When gadolinium borate (space group P2$_{1}$/m, #11) is calculated with r2SCAN, the highest magnetic moment on any atom is 6.86 μ_B, the J$_{s}$ is 0.00 T and the min(E$_{non}$-FM) − E$_{FM}$ is 0.0 meV per magnetic atom. When GdBO3 (C2/c) is measured, the saturation moment per atom is 1.32 μB (powder, 2 K, magnetisation saturated in 9 T).
When ScIBr (space group P21/m) is calculated with r2SCAN+rVV10, the average volume per atom is 31.1 Å³/atom.
We ran r2SCAN on TiSBr (space group P2$_{1}$/m, #11) and found that its highest magnetic moment on any atom is 0.57 μ_B, its J$_{s}$ is 0.00 T, its absolute value of the spin polarization at E$_{F}$ is 0.0 % and its min(E$_{non}$-FM) − E$_{FM}$ is -20 meV per magnetic atom.
We ran PBEsol+U+V (U and V by linear response) on Fe$_{2}$VS$_{4}$ (space group Cc, #9) (element: Fe) and found that its PBEsol+U+V max. site moment is 3.72 μ_B.
We ran r2SCAN+rVV10 on SrSnN$_{2}$ (space group R$\bar{3}$m, #166) and found that its theoretical band gap is 1.56 eV.
We ran r2SCAN+U on strontium nickelate (space group C2/m, #12) and found that its density is 5.40 g/cc and its formation energy with respect to competing phases is -37 meV/atom.
We ran HSE06 on manganese ferrite (space group R3m, #160) and found that its theoretical band gap is 1.45 eV. Measurements on MnFe2O4 (Fd-3m) find an optical gap of 1.5 eV (nanostructure, 6 nm, diffuse reflectance).
We ran r2SCAN on Na$_{3}$FeO$_{3}$ (space group P$\bar{1}$, #2) and found that its enthalpy of formation is -1.65 eV per atom.
We ran r2SCAN+rVV10 on NiTa$_{3}$Te$_{4}$ (space group C2/m, #12) and found that its density is 9.35 g/cc, its cohesive energy E$_{c}$ is 5.32 eV per atom and its total density of states (TDOS) at E$_{F}$ is 0.467 per eV per atom.
We ran RPBE on HfOsAs (space group P$\bar{6}$2m, #189) (compare: mixture) and found that its V$_{RPBE}$ is 16.81 Å³/atom and its E$_{form}$ (GGA-RPBE) is -0.481 eV per atom.
When Ca5AlSi2 (space group I4/mcm) is calculated with r2SCAN, the density is 2.07 g/cc, the formation energy with respect to competing phases is 40 meV/atom, the cohesive energy E$_{c}$ is 3.36 eV per atom and the total density of states (TDOS) at E$_{F}$ is 0.69 per eV per atom.
When LuThTaO6 (space group Cm) is calculated with r2SCANh, the net magnetization is 0.00 Bohr magnetons per atom.
We ran PBE on U$_{4}$Os$_{7}$Ge$_{6}$ (space group Im$\bar{3}$m, #229) and found that its highest magnetic moment on any atom is 0.97 μ_B, its J$_{s}$ is 0.14 T, its absolute value of the spin polarization at E$_{F}$ is 55 % and its min(E$_{non}$-FM) − E$_{FM}$ is 6 meV per magnetic atom.
When lithium tetrafluoroaurate (space group P4$_{2}$/m, #84) is calculated with r2SCAN, the electronic dielectric permittivity ε$_{el}$ (r2SCAN meta-GGA) is 2.31.
When NaSrTaO4 (space group P4/nmm) is calculated with HSE06, the net magnetization is 0.00 Bohr magnetons per atom.
We ran HSE06 on KB$_{2}$PO$_{6}$ (space group P2$_{1}$, #4) and found that its theoretical band gap is 7.79 eV.